r²SCAN gives Ca2Ag3Pb intermetallic in P-6m2 a bulk modulus K of 48 GPa. r²SCAN predicts that Be2B6N7 in R-3m has a bulk modulus K of 323 GPa. r²SCAN predicts that PtZnPb in Pnma has a bulk modulus K of 98 GPa. r²SCAN predicts that ScNiAl2 in Cmcm has a bulk modulus K of 114 GPa. r2SCAN+rVV10 predicts that Mg3TeO6 in R-3 has a bulk modulus K of 141 GPa. r²SCAN gives osmium beryllium silicide (OsBeSi) in P4/nmm a bulk modulus K of 235 GPa. r²SCAN gives ScReSn4 intermetallic in I4/mcm a bulk modulus K of 100 GPa. r2SCAN+rVV10 gives rubidium telluride (Rb2Te2) in P-62m a bulk modulus K of 14 GPa. r²SCAN predicts that lithium palladium cadmium germanide (Li4PdCdGe2) in R3m has a bulk modulus K of 62 GPa. r2SCAN+U predicts that double perovskite Tl2NiMnO6 has a bulk modulus K of 179 GPa. r²SCAN gives hexagonal FeGe in P6/mmm a bulk modulus K of 116 GPa. In experiments on it, the bulk modulus is 135 GPa (hexagonal kagome parent cell, single crystal, high-pressure single-crystal XRD). r²SCAN predicts that lanthanum rhodium tin silicide (LaRh2SnSi) in P4/nmm has a bulk modulus K of 137 GPa. r²SCAN gives Ni2Bi2Sb in P63/mmc a bulk modulus K of 66 GPa. GGA-PBE predicts that WC-type NbN has a bulk modulus K of 314 GPa. In the lab, NbN (hexagonal epsilon-NbN, P63/mmc) shows a bulk modulus of 360 GPa (powder, synchrotron XRD in diamond-anvil cell). r²SCAN predicts that HfRe2 in Fd-3m has a bulk modulus K of 273 GPa. r²SCAN predicts that lanthanum tin silicide (LaSnSi) in Cmcm has a bulk modulus K of 65 GPa. GGA-PBE predicts that europium rhenium silicide (EuRe4Si2) in Cmmm has a bulk modulus K of 157 GPa. r²SCAN gives scandium tungsten boride (ScWB3) in Cmcm a bulk modulus K of 263 GPa. r²SCAN predicts that hafnium arsenide (Hf3As) in C2/c has a bulk modulus K of 138 GPa. r²SCAN predicts that lanthanum uranium oxide (La6UO12) in R-3 has a bulk modulus K of 127 GPa. GGA-PBE gives thulium nickel boride (TmNi4B) in P6/mmm a bulk modulus K of 164 GPa. r²SCAN gives Sr2BN2Br in R-3m a bulk modulus K of 49 GPa. r²SCAN gives BP3N6 in P1 a bulk modulus K of 168 GPa. r2SCAN+rVV10 gives strontium palladium oxide (Sr2PdO3) in Immm a bulk modulus K of 114 GPa. r²SCAN gives calcium nickel copper silicide (Ca3Ni2Cu2Si4) in Immm a bulk modulus K of 89 GPa. r²SCAN gives LaRhSn2 intermetallic in Cmcm a bulk modulus K of 87 GPa. r²SCAN gives BaB2O3F2 in Pnc2 a bulk modulus K of 100 GPa. r2SCAN+rVV10 predicts that sodium bismuth manganese oxide (NaBiMn2O6) in R3 has a bulk modulus K of 110 GPa. GGA-PBE gives TiTaAl6 intermetallic in P4/mmm a bulk modulus K of 118 GPa. r2SCAN+rVV10 gives Tl2Hg3Se4 in Pbcn a bulk modulus K of 28 GPa. r²SCAN gives anti-Ruddlesden-Popper Ba4Sb2O in I4/mmm a bulk modulus K of 38 GPa. GGA-PBE gives praseodymium iron boride (PrFe2B6) in Pmma a bulk modulus K of 205 GPa.